DFT results

HISS+SOC predicts that trigonal ScCuS₂ [P3m1, No. 156] has a mean atomic volume of 18.4 Å³/atom. Measurements on it find a volume of 18.40 Å³/atom (diffraction). DFT (r2SCAN) predicts that trigonal CuInSb [P3m1, No. 156] (on the lattice of AuInSb) has a resistivity–mean free path product in the basal plane of 10.68 10⁻¹⁶ Ω m² and a product of resistivity and electron mean free path along the c direction of 11.04 10⁻¹⁶ Ω m². DFT (PBEsol) predicts that monoclinic ordered Cd₀.₂₅Zn₀.₇₅S₀.₂₅Se₀.₇₅ [Cm, No. 8] has a mean atomic volume of 22.8 Å³/atom. DFT (LDA) gives monoclinic NiC₂N₂SeS [Cm, No. 8] a total magnetic moment per atom of 0.29 μB/atom. hybrid DFT (HSE06) predicts that cubic CoW [Pm3̄m, No. 221] (on the lattice of CoFe) has a total magnetic moment per atom of 1.14 μB/atom. evGW0@r2SCAN predicts that hexagonal In₂AlN₃ [P6₃mc, No. 186] (remark: doubtful: differences from other cells or methods may come from unequal k-meshes, smearings or other settings) has a calculated minimum direct band gap of 1.198 eV. DFT (PBEsol) predicts that monoclinic BaSrZnTeO₆ [Cm, No. 8] has a ΔH_f of -2.06 eV atom⁻¹. HISS gives tetragonal CaZnW₂O₈ [I4̄, No. 82] a calculated VBM–CBM gap of 5.21 eV.